Calculations on a D03 LaMg3(111)/hexagonal VP(10-10) stack with r2SCAN+rVV10 yield an ideal work of separation of 2.48 J m-2, a smallest cross-interface atomic separation of 2.51 Å and a contact potential difference of -2.55 eV.
Calculations on a rhombohedral Ni3Se2(01-12)/cubic MnO(100) stack with r2SCAN+rVV10 (remark: this method failed a lab check: work of separation) yield an ideal work of separation of 0.519 J m-2.
With r2SCAN+rVV10, we obtain for a cubic YMg(110)/fcc Cu(111) stack, lattice match 2 an ideal work of separation of 2.84 J m-2, a smallest cross-interface atomic separation of 2.51 Å and a contact potential difference of -1.18 eV.
Calculations on Cccm SrGa2Te4(110) on P63/mmc WSe2(0001), fit 2 with r2SCAN+rVV10 with HSE06 band edges yield a valence band offset E_v(film) − E_v(substrate) of -0.799 eV and a conduction band offset E_c(film) − E_c(substrate) of -1.37 eV.
With r2SCAN+rVV10, we obtain for a tetragonal Ga2AsP(100) [zincblende (110)]/hexagonal CaIn2P2(10-10) stack an ideal work of separation of 0.855 J m-2, a smallest cross-interface atomic separation of 2.36 Å and an interfacial dipole energy of 1.09 eV.
Calculations on the InxAl1−xN (x = 0.1875)/AlxGa1−xN (x = 0.3125) interface on AlN(0001) with HSE06+SOC yield a conduction band offset E_c(second layer) − E_c(first layer) of 0.183 eV and a computed bandgap of the second layer of 3.97 eV.
With r2SCAN+rVV10, we obtain for a tetragonal ThOSe(001)/hexagonal WSe2(0001) stack, lattice match 2 an ideal work of separation of 0.298 J m-2, a smallest cross-interface atomic separation of 3.67 Å and an interfacial dipole energy of 0.0501 eV.
With HSE06+SOC, we obtain for the InAs/AlAs1−xSbx (x = 0.75) interface on AlAs0.25Sb0.75(001) a conduction band offset E_c(second layer) − E_c(first layer) of 1.23 eV, a valence band offset E_v(first layer) − E_v(second layer) of -0.0981 eV, a computed bandgap of the first layer of 0.307 eV and a computed bandgap of the second layer of 1.44 eV.
With r2SCAN+rVV10, we obtain for a trigonal Mg3Sb2(0001)/trigonal SnSe2(0001) stack an ideal work of separation of 0.718 J m-2, a smallest cross-interface atomic separation of 2.66 Å and an interfacial dipole energy of -1.98 eV.
Calculations on Ti6AlSn [P21/m, no. 11] with r2SCAN meta-GGA yield a heat of formation of -0.31 eV atom⁻¹.
With r2SCAN+rVV10, we obtain for a cubic Ir(100)/GdFeO3-type SrRuO3(010) stack an ideal work of separation of 3.37 J m-2, a smallest cross-interface atomic separation of 1.97 Å and a contact potential difference of 0.942 eV.
With r2SCAN+rVV10 with HSE06 band edges, we obtain for orthorhombic InGaN2(010) [wurtzite (10-10)] grown on orthorhombic Ge2ON2(110) a valence band offset E_v(film) − E_v(substrate) of 1.44 eV and a conduction band offset E_c(film) − E_c(substrate) of -1.43 eV.
Calculations on TiFe6Ge6 [P6/mmm] with r2SCAN meta-GGA yield an average volume per atom of 13.6 A^3/atom. In the lab, it shows a volume of 13.37 Å³/atom (diffraction).
With HSE06+SOC, we obtain for Ge/ZnS0.375Se0.625 on Ge(110) a valence band offset E_v(first layer) − E_v(second layer) of 1.69 eV, a computed bandgap of the first layer of 0.716 eV and a computed bandgap of the second layer of 2.41 eV.
With r2SCAN+rVV10 with HSE06 band edges, we obtain for the LaOCl/MoSTe vdW heterojunction (remark: this method failed a lab check: barrier for holes) a valence band offset E_v(bottom layer) − E_v(top layer) of 3.33 eV.
Calculations on the In0.5625Ga0.4375As0.25P0.75/InxAl1−xAs (x = 0.75) interface on InP(001) with HSE06+SOC yield a conduction band offset E_c(second layer) − E_c(first layer) of -0.156 eV, a valence band offset E_v(first layer) − E_v(second layer) of -0.144 eV, a computed bandgap of the first layer of 1.18 eV and a computed bandgap of the second layer of 0.878 eV.